DFT results

1. Ga₃BNAs₃ (space group Pmm2): r2SCAN lowest optical phonon at the zone centre (negative if imaginary) 70.37 cm⁻¹
2. lead cadmium tin sulfide Pb₂CdSn₂S₅ (space group R3̄m), (0001) plane strained biaxially by +0.75%: r2SCAN strain normal to the (0001) plane -0.792 %
3. cesium lutetium telluride CsLuTe₂ (space group R3̄m): PBEsol electron effective mass 0.39 m_e
4. NaLi₃B₂F₁₀ (space group C2/m), +1% biaxial strain in (001), no Poisson relaxation: PET-OMat-S (machine-learned potential) lowest optical phonon at the zone centre (negative if imaginary) -101.9 cm⁻¹
5. MgP2 (space group Pna21): LDA (remark: doubtful: it includes the strain energy of another functional's geometry) formation energy -0.36 eV/atom
6. magnesium aluminate spinel (space group Fd3̄m), +1.6% axial strain in the [110] direction: r2SCAN lowest optical phonon at the zone centre (negative if imaginary) 264.6 cm⁻¹, mean lattice thermal conductivity at 300 K 35.08 W/(m K), mean lattice thermal conductivity at 300 K with a single isotope of each element 35.52 W/(m K) [measured: unstrained MgAl2O4 (spinel, Fd-3m): thermal conductivity = 15.1 W/(m K) (ceramic)]
7. KCaCO₃F (space group P6̄m2): SevenNet-0 (machine-learned potential) volume 14.9 Å³/atom [measured: volume = 14.32 Å³/atom (293 K, diffraction)]
8. strontium nickel fluoride SrNiF₆ (space group R3̄m): r2SCAN lattice constant a 7.105 Å, lattice constant c 6.626 Å, density 4.476 g/cm³, mean distance to the nearest neighbour 1.884 Å [measured: a = 7.074, c = 6.656 Å (diffraction)]